DFT results

With PBE0@PBE, we obtain for the (11-20) face of zinc silicon nitride (R3m, rhombohedral) (9.3-Å-thick slab) an electron affinity of 3.61 eV.
With LDA (VWN), we obtain for a sheet of HfO2 (P-3m1) (1 layer) a computed smallest direct gap of 4.958 eV. In the lab, bulk HfO2 (monoclinic, P21/c) shows a smallest direct gap of 5.61 eV (powder, 300 K, diffuse reflectance).
With AM05, we obtain for O substituting for C (site 2 of 3) in Ti8C5 (R-3m) (1 in 20) a density of states within about 0.4 eV of the Fermi level of 0.467 states/eV per atom.
With PBEsol, we obtain for a neutral In_Sc center in YSc2InN4 (R-3m, rhombohedral) (relative to the pure elements, supercell of 32 atoms) a formation energy of 4.46 eV.
Calculations on a sheet of TiZrSnS6 with WC yield an energy of mixing from TiSn2S6 and TiZr2S6 as such sheets of 8.092 meV/atom.
With r2SCAN, we obtain for a Sn_Sb center in rhombohedral elemental antimony (R-3m, rhombohedral) (1 out of 32) (remark: doubtful) a density of states within about 0.4 eV of the Fermi level of 0.154 states/eV per atom.
Calculations on a two-dimensional crystal of In5GaTe5Se with PBE (remark: doubtful: it includes the strain energy of another functional's geometry) yield a formation energy of -0.36 eV/atom.
Calculations on Cs2Se3 (Cmc21, orthorhombic) with revPBE yield a hole mass (harmonic mean over directions) of 2.776 m_e.
Calculations on ScRuP (P-62m) with MACE-MPA-0 (machine-learned potential) yield a formation energy of -1.17 eV/atom.
With PBE, we obtain for Fe3Pt3SbAs2 (P-62m) a density of states within about 0.4 eV of the Fermi level of 1.007 states/eV per atom, a spin polarisation near the Fermi level of -56.00 % and a largest spin moment on one atom of 2.667 μB.
With PBE, we obtain for the (1 1 0) face of zinc-blende indium monobismuthide (19.3-Å-thick slab) a mean distance to the nearest neighbour of 2.956 Å, a distance between the film's outermost nuclei of 17.59 Å and a shortest distance between two atoms of 2.939 Å.
With PBEsol, we obtain for CoNi3 (I4/mmm, tetragonal) a volume of 10.4 Å³/atom.
With PBEsol, we obtain for NaLiTa2O6 (R3, rhombohedral) a volume of 11.3 Å³/atom.
With PBEsol, we obtain for AuSn2Sb2 (C2/c) a volume of 25.1 Å³/atom.
With rev-vdW-DF2, we obtain for alpha-germanium monoselenide a formation energy of -0.25 eV/atom. Measurements on it find a formation enthalpy of -50.3 kJ/mol, or -0.26066 eV/atom (298.15 K).
With LDA, we obtain for a (110)-oriented slab of lithium iodide (roughly 10 Å in thickness, outermost Li sites occupied by Cu) a computed band gap of 1.48 eV.